Within r²SCAN+D3(BJ), Ag2POF5 [Imm2] is found to have an orientationally averaged electronic relative permittivity ε$_r$,∞ of 2.281 and a static refractive index n(0) averaged over directions of 1.510.
Within DFT (PBEsol), CoAgInSe$_3$ [Cm] (remark: not the ground state) is found to have a net spin moment of 0.38 μ_B/atom.
tetragonal ordered HgS<sub>0.25</sub>Se<sub>0.25</sub>Te<sub>0.5</sub> [I-42m, tetragonal] was studied in r2SCAN meta-GGA, where its formation energy per atom equals -0.20 eV atom⁻¹.
HgGa$_2$Se$_4$ [P$\bar{4}$2m] was studied in HISS, where its lowest optical phonon frequency at Γ (imaginary shown as negative) equals 47.41 cm⁻¹.
RbNaZn$_2$As$_2$ [P4mm] was studied in r2SCAN meta-GGA, where its calculated bandgap energy equals 0.60 eV.
Within DFT (PBEsol), Pt$_2$SSe [P$\bar{4}$m2] is found to have a bulk elastic modulus of 133 GPa.
TiNbIn$_2$ [P4/mmm] was studied in r2SCAN meta-GGA, where its e-ph resistivity at room temperature (I ∥ ab) equals 15.09 μΩ·cm, its phonon-limited resistivity along the c axis at room temperature equals 18.48 μΩ·cm, its e-ph coupling constant equals 0.253 and its electron mean free path at room temperature equals 10.04 nm.
Ta$_4$GaZnC$_2$ [P$\bar{6}$m2] was studied in r2SCAN meta-GGA, where its resistivity ρ at 300 K equals 28.7 μΩ·cm.
Within DFT (PBEsol), HgYAuGa [F$\bar{4}$3m] (on the lattice of MgYAuGa) (remark: doubtful) is found to have a mean carrier speed at the Fermi energy of 8.674 10⁵ m/s.
Within PET-OMat-S (machine-learned potential), Cu$_6$SnSb [Fm$\bar{3}$m] is found to have a bulk elastic modulus of 107 GPa.
CaSeO4 [I41/amd] was studied in DFT (PBEsol), where its bulk elastic modulus equals 72 GPa.
Within DFT (PBEsol), VNbMo4 [P-3m1] is found to have a bulk elastic modulus of 251 GPa.
Within DFT-LDA, Hf$_4$O [Pm$\bar{3}$m] is found to have a formation energy per atom of -1.27 eV atom⁻¹.
Within DFT (PBEsol), α-cristobalite SiO2 [P41212] is found to have an orientationally averaged electronic relative permittivity ε$_r$,∞ of 2.271, a static refractive index n(0) averaged over directions of 1.507 and a double refraction (n$_e$ − n$_o$) of -0.004. In the lab, SiO2 (P41212) shows an electronic permittivity of 2.2 (along c), a refractive index of 1.484 (low-cristobalite, at 589 nm, 298 K, synthetic, mean index, white light, immersion) and a size of the birefringence of 0.003 (β-cristobalite (low), at 589 nm).
Within HSE06 hybrid DFT, BAl2N3 [Cc] is found to have a calculated minimum direct energy gap of 4.600 eV.
HfSnSe$_3$S [Cm] was studied in r²SCAN+D3(BJ), where its formation energy per atom equals -1.05 eV atom⁻¹.
Within PET-OMat-S (machine-learned potential), CdAs$_2$ [I4$_1$22] (-4.5% biaxial strain in the (110) plane) (remark: without LO-TO splitting) is found to have a highest Γ-point phonon frequency of 250 cm⁻¹.
Within DFT (PBEsol), La2Cu3Ge [Pmm2] is found to have a polycrystalline longitudinal elastic wave velocity v$_l$ of 3.847 km/s, a shear sound speed (polycrystalline) of 1.716 km/s and a Debye characteristic temperature from elastic data of 209.7 K.
K2PtO2 [Cmc21] was studied in DFT (PBEsol), where its calculated bandgap energy equals 1.73 eV.
Within DFT (PBEsol), Rb$_2$Ca$_2$AsSb [P4mm] is found to have a total (electronic + ionic) dielectric constant of 12.8.
ZnCoB [P4/nmm] was studied in MS-PBEl, where its electronic density of states near the Fermi level (within about 0.2 eV) equals 0.218 states/eV per atom.
Within MS-B86bl, CaMgScWO$_6$ [Cm] is found to have an electronic density of states near the Fermi level (within about 0.2 eV) of 0.475 states/eV per atom.
Ag$_2$CuSbTe$_4$ [I$\bar{4}$2m] was studied in PET-OMAD-S (machine-learned potential), where its average volume per atom equals 30.5 Å3/atom.
Within r2SCAN meta-GGA, YRhCuSi$_2$ [I$\bar{4}$m2] (on the lattice of YAuCuSi2) is found to have an e-ph resistivity at room temperature (I ∥ ab) of 38.63 μΩ·cm, a phonon-limited resistivity along the c axis at room temperature of 20.54 μΩ·cm, an e-ph coupling constant of 0.540 and an electron mean free path at room temperature of 4.356 nm.
CsHBrI [Pm] was studied in DFT (PBEsol), where its average volume per atom equals 40.9 Å3/atom.
Within DFT (PBEsol), CuV2O6 [P-1] (+0.5% uniaxial strain along [001]) is found to have an average volume per atom of 12.7 Å3/atom.
CoN [F-43m] was studied in r2SCAN meta-GGA, where its average volume per atom equals 9.4 Å3/atom.
Within HSE06 hybrid DFT, InScSeTe2 [R-3m] is found to have a calculated minimum direct energy gap of 1.406 eV.
Be$_2$Mg$_2$Se$_3$Te [R3m] (-2% uniaxial strain along [1-100]) was studied in r2SCAN meta-GGA (remark: without LO-TO splitting), where its highest Γ-point phonon frequency equals 551 cm⁻¹.
Ca3MgC6 [Pm] was studied in vdW-DF-cx (remark: doubtful: it includes the strain energy of another functional's geometry), where its formation energy per atom equals -0.01 eV atom⁻¹.
AlInSi$_2$S$_6$ [Cm] (+1.2% uniaxial strain along [100]) was studied in rVV10, where its lowest optical phonon frequency at Γ (imaginary shown as negative) equals 58.09 cm⁻¹.
SiGe [P6$_3$mc] was studied in PET-MAD-S 1.6 (machine-learned potential), where its average volume per atom equals 21.4 Å3/atom.